Calculated properties

Within r2SCAN meta-GGA, Fe2AlB2 (space group P4/mbm) is found to have a maximum atomic magnetic moment μ_max of 1.56 Bohr magnetons, a saturation magnetisation μ_0M_s of 0.79 T, a magnitude of the spin polarisation of the Fermi-level density of states of 85 % and an energy by which FM order is favored over the best competing order of 20 meV per magnetic atom. When Fe2AlB2 (orthorhombic Fe2AlB2 type, Cmmm) is measured, the ordered moment is 1.4 μB (for Fe, neutron powder diffraction). When FeAl0.5B (alloy, Cmmm) is measured, the saturation moment per atom is 0.488 μB (5 K, SQUID saturation magnetization).
MgNi3Pd4 (space group P4/mmm) was studied in r2SCAN meta-GGA (remark: the magnetic order is undecided), where its maximum atomic magnetic moment μ_max equals 0.87 Bohr magnetons, its saturation magnetisation μ_0M_s equals 0.29 T, its magnitude of the spin polarisation of the Fermi-level density of states equals 59 % and its energy by which FM order is favored over the best competing order equals -0.1 meV per magnetic atom.
MoSbS4 (space group P-1) was studied in r2SCAN+rVV10, where its V/N equals 22.5 Å³ per atom.
Within HSE06 hybrid DFT, BaMn2P2 (space group I4/mmm) is found to have a calculated band-gap energy of 1.03 eV.
LiMgZnCoMn2O8 (space group P212121) was studied in r2SCAN+U (remark: the magnetic order is undecided), where its maximum atomic magnetic moment μ_max equals 2.61 Bohr magnetons, its saturation magnetisation μ_0M_s equals 0.00 T and its energy by which FM order is favored over the best competing order equals 0.0 meV per magnetic atom.
Cs4NaPbNS3 (space group C2/m) was studied in r2SCAN meta-GGA, where its density ρ equals 3.67 g/cm3, its E_compound − E_competing phases equals 119 meV/atom and its cohesive energy (E_coh) equals 2.95 eV atom⁻¹.
Y2CdS4 (space group I-4m2) was studied in r2SCAN meta-GGA, where its V/N equals 23.1 Å³ per atom.
A (2 1 0)-oriented surface of NaBaAlTeO6 (space group F-43m) was studied in r2SCAN meta-GGA (remark: may be polar), where its surface energy σ equals 1.14 J m⁻².
Sr2AgF7 (space group P21/c) was studied in r2SCAN meta-GGA, where its calculated min. direct gap equals 1.28 eV.
Sr6CoRuSi (space group P21/m) was studied in r2SCAN meta-GGA, where its ΔE_f equals -0.15 eV atom⁻¹.
Within r2SCAN meta-GGA, CaAlO2 (space group Pc) is found to have a density ρ of 3.26 g/cm3, an E_compound − E_competing phases of 68 meV/atom, a cohesive energy (E_coh) of 5.80 eV atom⁻¹ and a density of states at the Fermi energy of 0.07 per eV per atom.
Ca2PbTe3 (space group Immm) was studied in r2SCAN+rVV10, where its V/N equals 32.9 Å³ per atom.